{"formula": "rock-salt VH", "xc": "PBE", "volume [Å³/atom]": 7.7}
{"formula": "TiCrC2", "sg": "R-3m", "case": "-3.6% uniaxial strain along [0001]", "xc": "r2SCAN", "volume [Å³/atom]": 8.9}
{"formula": "KInSe2", "sg": "P-4m2, tetragonal", "xc": "optB88-vdW", "volume [Å³/atom]": 35.6, "lab value": "KInSe2 (C2/c): volume 31.17 Å³/atom (diffraction)"}
{"formula": "BCT-ZnO", "xc": "SevenNet-0+D3(BJ) (machine-learned potential)", "volume [Å³/atom]": 12.7, "lab value": "ZnO (P63mc): volume 11.90 Å³/atom (293 K, diffraction)"}
{"formula": "PdAu", "sg": "R-3m, rhombohedral", "case": "+1.2% strain applied along the [1-100] axis", "xc": "EAM (force field)", "volume [Å³/atom]": 15.9}
{"formula": "PbZnS2", "sg": "P-4m2", "xc": "BLYP", "volume [Å³/atom]": 28.8}
{"formula": "In5P2As3", "sg": "R3m, rhombohedral", "xc": "LDA", "volume [Å³/atom]": 26.3}
{"formula": "ZrN", "sg": "P63/mmc", "xc": "MACE-MPA-0 (machine-learned potential)", "volume [Å³/atom]": 12.3, "lab value": "ZrN (Fm-3m): volume 11.99 Å³/atom (diffraction)"}